DFT results

formula  symmetry  system  theory  remark  result  experiment
Si3Sn  R3m  +3% [0001] uniaxial strain  GFN1-xTB (tight binding)  -  cell volume per atom 24.4 Å³ per atom  -
silicon diphosphate  P6_3/m  -  GGA-PBEsol  -  cell volume per atom 11.7 Å³ per atom  SiP2O7 (P21/c): volume 10.88 Å³/atom (diffraction)
Ga2O6SrZr  R32  in the SrAl2ZrO6 lattice  r²SCAN  -  theoretical bandgap energy 4.09 eV  -
MoRu6W  P-6m2  -  GGA-PBE  -  density of states N(E) averaged over approximately E_F ± 0.2 eV 1.009 states/eV per atom  -
SnPb5C4Ge2  P3m1  at 2 GPa  GGA-PBEsol  -  ΔV/V_0 -2.861 %  -
Pt  Fm-3m  -  r²SCAN  -  density of states N(E) averaged over approximately E_F ± 0.2 eV 1.790 states/eV per atom; average Fermi velocity 4.207 10⁵ m/s; shear modulus (VRH average) 48.46 GPa; aggregate Young's modulus Y (VRH) 137.1 GPa; C11 318.1 GPa; C12 239.5 GPa  shear modulus 60.8 GPa (fcc (A1)), Young's modulus 168 GPa (fcc), C11 347 GPa (cubic, single crystal, 298 K), C12 251 GPa (cubic, single crystal, 298 K)
tetragonal hafnium dioxide  -  (001)-plane biaxial strain: -3%, cell clamped out of plane  PET-OMAD-S (machine-learned potential)  without LO-TO splitting  highest Γ-point phonon frequency 720 1/cm  unstrained HfO2 (P21/c): highest zone-centre phonon 773 cm⁻¹ (Raman scattering)
Janus SSeSn  P3m1  -0.5% biaxial strain parallel to (0001)  PBEsol+D3(BJ)  -  cell volume per atom 22.3 Å³ per atom  -
MnNi6Pt  P4/mmm  -  r²SCAN  -  net magnetization 1.04 μ_B/atom  -
CHf2N3Ti2  Pmm2  -  GGA-PBE  -  cell volume per atom 10.9 Å³ per atom  -
HfTi3O8  P2/m  -1.5% biaxial strain in the (001) plane  GFN1-xTB (tight binding)  -  hole effective mass (harmonic mean over directions) 0.831 m₀; elastic strain energy 3.213 meV per atom; half-trace of the in-plane stress tensor (compression negative) -3.472 GPa  -
HfSTe  -  ultrathin sheet, +2% equibiaxial in-plane strain  PET-MAD-S 1.6 (machine-learned potential)  -  wavenumber of the lowest-lying optical phonon at the Brillouin zone centre (negative if imaginary) 93.69 1/cm  -
InCu3O2  Cmme  -  LAK  doubtful: it includes the strain energy of another functional's geometry  formation enthalpy -0.64 eV per atom  -
WSeTe  P-3m1  P-3m1 order with 10% unlike pairs  PBE+D3(BJ)  -  cell volume per atom 21.9 Å³ per atom  -
ZnGa2S4  Aem2  -  PET-MAD-S 1.6 (machine-learned potential)  -  relative energy E_rel (reference: I-4 ordering) 15.49 meV per atom  -
Al2As5Ga2In  R3m  -  PET-MAD-S 1.6 (machine-learned potential)  -  wavenumber of the lowest-lying optical phonon at the Brillouin zone centre (negative if imaginary) 40.17 1/cm  -
Fe2MnPd  Pmmm  in the MnFe2Ni lattice  r²SCAN  -  net magnetization 2.33 μ_B/atom  -
GeO8Si2Ti  Immm  -  rSCAN  -  formation enthalpy -2.71 eV per atom  -
MoSe8TaTi2  Pmm2  -1.2% biaxial strain parallel to (010)  LDA  -  density of states N(E) averaged over approximately E_F ± 0.4 eV 0.533 states/eV per atom; elastic strain energy 3.707 meV per atom; half-trace of the in-plane stress tensor (compression negative) -2.512 GPa  -
O4SiSn  C2  +1.5% [010] uniaxial strain  GGA-PBEsol  -  electron band mass 0.64 m₀  -
Al6N5P  Cm  in the Ga6N5P lattice  GGA-PBEsol  -  theoretical min. direct gap 0.287 eV  -
ferrous selenide  P4/nmm  -1.5% [110] uniaxial strain  optB88-vdW  doubtful  wavenumber of the lowest-lying optical phonon at the Brillouin zone centre (negative if imaginary) 129.5 1/cm  -
SrMnOTe  Cmcm  -  CHGNet 0.3.0 (machine-learned potential)  doubtful: it relaxed to a cell whose proportions differ from the given one's by over 8%  cell volume per atom 25.4 Å³ per atom  -
tetragonal rutile stannic oxide  -  -0.75% biaxial strain parallel to (110)  PET-MAD-S 1.6+D3(BJ) (machine-learned potential)  -  wavenumber of the lowest-lying optical phonon at the Brillouin zone centre (negative if imaginary) 97.56 1/cm  -
AgCuHgI4  P222  +1.6% biaxial strain parallel to (100)  GGA-PBE  -  cell volume per atom 38.1 Å³ per atom  -
NbRu  P4/mmm  -1.2% [110] uniaxial strain  r²SCAN  -  theoretical bandgap energy 0.00 eV  -
O9Pb3SnTi2  Pm  -0.8% [010] uniaxial strain  GGA-PBE  -  theoretical bandgap energy 2.03 eV  -
InN4Sc3  R-3m  +2.4% [1-100] uniaxial strain  GGA-PBEsol  doubtful  electron band mass 0.41 m₀  -
CsO2V  P4/mmm  -  MACE-MPA-0 (machine-learned potential)  not the ground state; without LO-TO splitting  highest Γ-point phonon frequency 391 1/cm  -
InGa4Sb5  Cm  -  GGA-PBEsol  -  formation enthalpy -0.10 eV per atom  -
2H-CuInO2  P63/mmc  -2% biaxial strain in the (0001) plane  PET-OMAD-S (machine-learned potential)  -  elastic strain energy 6.766 meV per atom; half-trace of the in-plane stress tensor (compression negative) -3.984 GPa  -
GeSi5Sn2  Cm  +2% [100] uniaxial strain  PW91  -  cell volume per atom 24.5 Å³ per atom  -